We ran SevenNet-0+D3(BJ) (machine-learned potential) on SeTeW [P-3m1, no. 164] ((0001) biaxial strain, ε = +2%) (remark: without LO-TO splitting) and found that its highest phonon wavenumber at q = 0 (without LO–TO splitting) is 235 cm-1. When PbSeSnTe [R3m, no. 160] (-3.6% (0001) biaxial strain, out-of-plane dimension fixed) is calculated with LDA (remark: without LO-TO splitting), the highest phonon wavenumber at q = 0 (without LO–TO splitting) is 138 cm-1. We ran PBE on RuAl2B6 [R-3m] (R-3m order with 58% unlike pairs) and found that its average DOS within approximately ±0.4 eV of the Fermi level is 0.317 states/eV per atom and its E − E(R-3m order, 67% unlike pairs) is 16.39 meV per atom. When LiGaS$_{2}$ (lithium thiogallate) [Amm2, no. 38] is calculated with PBEsol, the maximum zone-centre phonon frequency ω$_{max}$ of the modelled cell is 401.3 cm-1. We ran r²SCAN on B27-titanium monoboride (+3.38% [001]/[010] shear strain) and found that its average DOS within approximately ±0.2 eV of the Fermi level is 0.451 states/eV per atom. We ran HSE06 on Ba$_{2}$O$_{6}$TiZr [P4mm, no. 99] and found that its calculated energy gap is 3.12 eV. In experiments on Ba2O6TiZr (alloy, Pm-3m), the band gap is 3.3 eV (diffuse reflectance). When a two-dimensional crystal of Mo$_{2}$S$_{5}$Se$_{3}$W$_{2}$ (+3.6% in-plane uniaxial strain perpendicular to the shortest lattice vector) is calculated with MS2 (remark: doubtful), the E$_{vac}$ − E$_{CBM}$ is 4.06 eV. When cubic ClCsO$_{4}$ (+1% strain along the [110] axis, no transverse cell relaxation) is calculated with PBE+D3(BJ), the calculated minimum direct band gap is 5.375 eV. We ran PET-MAD-S 1.6 (machine-learned potential) on HfMoNSi [R3m, no. 160] and found that its lowest optical phonon frequency at Γ (imaginary shown as negative) is 124.5 cm-1. When Al$_{7}$As$_{3}$P$_{4}$ [Cm, no. 8] is calculated with PET-OMAD-S (machine-learned potential), the atomic volume is 21.4 Å^3/atom. We ran MACE-MPA-0 (machine-learned potential) on B20 RuGe [P213] and found that its B$_{0}$ is 174 GPa. We ran LDA on ScCl$_{3}$ (scandium chloride) [R-3, no. 148] (+4.5% (0001) biaxial strain, out-of-plane dimension fixed) and found that its CBM effective mass is 5.86 mₑ. We ran PBEsol on Al$_{2}$O$_{3}$ (aluminum oxide) [P-4m2, no. 115] and found that its heat of formation is -2.42 eV/atom. As measured, Al2O3 (phase not stated) has a formation enthalpy of -1676 kJ/mol (298.15 K). When YTe (yttrium monotelluride) [P6$_{3}$/mmc, no. 194] is calculated with PET-OMAD-S (machine-learned potential), the heat of formation is -1.39 eV/atom. When epsilon-dititanium nitride [P4$_{2}$/mnm, no. 136] ((001) biaxial strain, ε = -1.6%) is calculated with rSCAN, the average DOS within approximately ±0.2 eV of the Fermi level is 0.457 states/eV per atom. When As$_{5}$Ga$_{2}$In$_{3}$ [R3m, no. 160] is calculated with r²SCAN, the lattice parameter a is 4.197 angstrom, the cell length c is 51.53 angstrom, the theoretical density is 5.440 g/cm3, the avg. NN distance r$_{NN}$ is 2.529 angstrom, the d$_{min}$(In–first shell) is 2.602 angstrom and the maximum first-shell bond length around indium is 2.646 angstrom. When Ta3NbN4O4 [Cm] is calculated with vdW-DF-C09, the calculated minimum direct band gap is 2.135 eV. We ran PBE on HfGeO$_{4}$ (hafnium germanate) [Pmn2$_{1}$, no. 31] and found that its CBM effective mass is 0.35 mₑ. When C$_{4}$Cs$_{4}$CuRh [P-3m1, no. 164] ((11-20) biaxial strain, ε = +3%) is calculated with PBEsol (remark: doubtful), the hole effective mass (harmonic mean over directions) is 3.226 mₑ and the strain energy is 19.01 meV per atom. When CoFe$_{4}$Ni$_{2}$Pd [Amm2, no. 38] ((001) biaxial strain, ε = +3%) is calculated with PBEsol, the magnetic moment is 1.75 μB/atom. When MoP (molybdenum phosphide) [P-6m2, no. 187] ((10-10) biaxial strain, ε = +2%) is calculated with SevenNet-l3i5 (machine-learned potential), the lowest optical phonon frequency at Γ (imaginary shown as negative) is 302.5 cm-1. When As$_{4}$Ga$_{3}$In [P1, no. 1] (Cm ordering, 42% unlike pairs) is calculated with SevenNet-0+D3(BJ) (machine-learned potential), the atomic volume is 24.3 Å^3/atom. When HfZrSiGe [Pm] (-2% biaxial strain in the (001) plane) is calculated with r²SCAN, the atomic volume is 17.4 Å^3/atom. We ran r²SCAN on Co$_{7}$Mn [Cmm2, no. 35] (+1% uniaxial strain parallel to [100]) and found that its magnetic moment is 1.95 μB/atom. We ran optB88-vdW on Pb$_{3}$S$_{2}$Se [Immm, no. 71] and found that its lowest optical phonon frequency at Γ (imaginary shown as negative) is -25.53 cm-1. When monoclinic zirconium dioxide ((010) biaxial strain, ε = -0.5%) is calculated with PBE, the strain energy is 0.582 meV per atom and the half-trace of the in-plane stress tensor (compression negative) is -1.264 GPa. We ran PBE+D3(BJ) on MoSe$_{4}$Ta [P-6m2, no. 187] and found that its atomic volume is 20.3 Å^3/atom. We ran PBEsol on zinc-blende CdTe [F-43m] and found that its G$_{Hill}$ is 14.09 GPa, its E$_{VRH}$ is 37.98 GPa, its energy relative to wurtzite is -1.92 meV per atom, its polycrystalline Poisson's ratio ν (Hill average) is 0.348, its polycrystalline P-wave velocity is 3.222 km/s and its speed of sound (shear waves, polycrystal) is 1.555 km/s. As measured, it has a shear modulus of 14.2 GPa, a Young's modulus of 37 GPa (zincblende), a Poisson's ratio of 0.4, a longitudinal speed of sound of 3.08 km/s and a transverse speed of sound of 1.7 km/s (zincblende, 300 K). When Re (rhenium) [P6$_{3}$/mmc, no. 194] (+2% uniaxial strain parallel to [0001]) is calculated with PBEsol, the atomic volume is 14.7 Å^3/atom. When FeNbO$_{2}$S$_{2}$ [Pm, no. 6] (8 GPa) is calculated with PBEsol, the magnetic moment is 0.17 μB/atom. When a two-dimensional crystal of C (carbon) is calculated with RPBE, the lowest optical phonon frequency at Γ (imaginary shown as negative) is 858.5 cm-1. When P$_{6}$Se$_{5}$Te [P3m1, no. 156] is calculated with PBE+D3(BJ), the theoretical density is 4.936 g/cm3, the avg. NN distance r$_{NN}$ is 2.540 angstrom, the lattice parameter a is 3.626 angstrom, the cell length c is 20.92 angstrom and the mean distance between the P site and its first-shell neighbors is 2.601 angstrom.